Simulation summary

## Al6N3PAs2 (P3m1)
GGA-PBEsol results
density of states N(E) averaged over approximately EF ± 0.4 eV: 0.104 states/eV per atom

## C16H8F6O6S2 (P-1), at 1.5 GPa
HSE06+D3 results
average volume per atom: 10.3 Å³/atom
measured: C16H8F6O6S2 (P-1) at ambient pressure: volume 11.34 Å³/atom (100 K, diffraction)

## Rb2Ga2As2O (C2/m), using the Rb2In2As2O cell parameters
r²SCAN results
E_onset (α = 10 μm⁻¹): 1.656 eV
reflectance at 589 nm: 24.84 %
index of refraction at 589 nm: 2.841
imaginary refractive index (589 nm): 0.605
index of refraction at 193 nm: 1.308
imaginary refractive index (193 nm): 1.847

## InAlP2 (P-4m2), +1% uniaxial strain along [001]
GGA-PBEsol results
calculated E_gap: 1.46 eV
measured: Al0.5In0.5P (alloy, F-43m): smallest direct gap 2.69 eV (film, 5 K)

## Ti2HgBr4 (C2/m)
rSCAN results
remark: doubtful: the gap is so narrow that the bands may be inverted
orientationally averaged effective hole mass (harmonic average): 1.309 m₀

## HfPd8 (I4/mmm)
LDA (VWN) results
density of states N(E) averaged over approximately EF ± 0.2 eV: 0.970 states/eV per atom

## HfTi2Zn2Al2 (C2/m)
r²SCAN+SOC results
remark: doubtful: it includes the strain energy of another functional's geometry
formation energy: -0.35 eV/atom

## NiTa2Cl12 (P-1), uniaxial [100] strain of -2.4%
rVV10 results
calculated E_gap: 1.26 eV